Computed values

Q: What does DFT-LDA give for NaAgF6 [R-3] (remark: doubtful)?
A: The directionally averaged hole effective mass (harmonic mean) is 3.686 m_0.

Q: What does TM give for Hf₄AgCu [No. 123]?
A: The ΔHf is -0.12 eV/atom.

Task: estimate the r2SCAN meta-GGA result for Ba₂AgAs [No. 225] (fixed Sr₂AgAs cell).
Answer: mean nearest-neighbour (NN) spacing 3.318 Å and avg. NN distance at the Ba site (8 neighbors) 3.318 Å

Q: What does DFT (PBEsol) give for Nb₃Pt₄ [No. 139]?
A: The N(E) within ~0.2 eV of EF is 0.639 states/eV per atom, the modulus of rigidity (Hill average) is 69.02 GPa, the polycrystalline Young's modulus (Hill) is 189.3 GPa, the second-order elastic constant C11 is 291.8 GPa, the second-order elastic constant C12 is 268.7 GPa and the second-order elastic constant C13 is 170.1 GPa.

Task: estimate the HSE06 hybrid DFT result for Mg2CuAlSe4 [I-42m] (+3% biaxial strain in the (100) plane).
Answer: calculated energy band gap 2.60 eV

Task: estimate the r2SCAN meta-GGA result for BeMg₃Te₄ [No. 8] (ε_[010] = -1%, uniaxial).
Answer: lowest q = 0 optical phonon frequency ν_opt (minus sign if imaginary) 42.54 cm^-1, average electronic part of the relative permittivity 5.446 and mean long-wavelength refractive index 2.334

Q: What does B3PW91 give for ordered In₀.₅Ga₀.₅N [No. 115] (pressurized to 20 GPa)?
A: The calculated energy band gap is 2.18 eV.
In the lab, In0.5Ga0.5N (alloy, wurtzite, P63mc) shows a band gap of 1.75 eV (film, 295 K, optical absorption).

Task: estimate the HSE06 hybrid DFT result for InAlSb2 [P-4m2] (at 3 GPa).
Answer: calculated energy band gap 1.43 eV